Calculated properties

crystal & space group & system & expt. & theory & remark & incompressibility [GPa] \\
\hline
Ti4VCN4 & R3m & - & - & MACE-MPA-0 (machine-learned potential) & - & 249 \\
TiIrO4 & #47 & - & - & MACE-MPA-0 (machine-learned potential) & - & 213 \\
ordered SnS0.5Se0.5 & #166 & - & - & PBE & - & 51 \\
cubic AlSb & - & - & bulk modulus = 58.2 GPa & LDA & - & 56 \\
wurtzite InN & - & - & bulk modulus = 125.5 GPa (wurtzite, X-ray diffraction) & r²SCAN & - & 140 \\
TiSiC2 & #160 & - & - & PET-OMat-S (machine-learned potential) & - & 172 \\
Sn2GePb5 & #25 & - & - & PBE & - & 29 \\
Rb2SbNbO6 & Fm-3m & - & - & PET-OMAD-S (machine-learned potential) & - & 167 \\
GaInAsSb & R3m & - & - & PBE & - & 47 \\
HgZnSn2O6 & #146 & - & - & SevenNet-0 (machine-learned potential) & - & 120 \\
ordered Sn0.5Ge0.5 & #216 & - & - & SevenNet-0 (machine-learned potential) & - & 41 \\
Mg6ZnO7 & #12 & - & - & SevenNet-l3i5 (machine-learned potential) & - & 143 \\
SrAlS2F & #123 & - & - & LDA & - & 92 \\
CSi2O6 & #5 & - & - & PBE & - & 81 \\
WTiC & #160 & - & - & PET-MAD-S 1.6 (machine-learned potential) & - & 230 \\
Eu2SnTiO6 & P4/mmm & - & - & MACE-MPA-0 (machine-learned potential) & - & 164 \\
PbSnGe2 & #115 & - & - & PET-OMat-S (machine-learned potential) & - & 41 \\
Ni3Sn3Bi & Cm & - & - & SevenNet-0 (machine-learned potential) & - & 92 \\
Ba3SiO & #221 & - & - & PBE & - & 39 \\
Ca2TiMnO6 & #225 & - & - & SevenNet-0 (machine-learned potential) & not the ground state & 148 \\
NaCl-type CeO & - & - & - & r²SCAN & - & 159 \\
half-Heusler LiZnP & - & - & - & PBEsol & doubtful: the result may have an error that comes from the set-up or the analysis & 52 \\
MgCd2Zn3O6 & R3 & - & - & SevenNet-l3i5 (machine-learned potential) & - & 110 \\
KAgCl2 & #123 & - & - & PET-OMat-S (machine-learned potential) & - & 25 \\
ZnMnTe2 & #8 & - & - & PET-OMat-S+D3(BJ) (machine-learned potential) & - & 44 \\
zinc-blende AlN & - & - & AlN (4-coordinated, P63mc): bulk modulus = 194 GPa & PW91 & - & 195 \\
rock-salt ZrN & - & - & bulk modulus = 248 GPa & LAK & - & 251 \\
ScTaO4 & P21/c & - & - & SevenNet-l3i5 (machine-learned potential) & - & 195 \\
YAgOSe & #160 & - & - & SevenNet-0 (machine-learned potential) & - & 70 \\
Ga4PN3 & #215 & lattice parameters set to Al4PN3 values & - & PET-OMAD-S (machine-learned potential) & - & 180 \\
SrHg & #221 & - & - & PBE & - & 28 \\
SrMgGe & #216 & lattice parameters set to CaMgGe values & - & PBEsol & - & 60 \\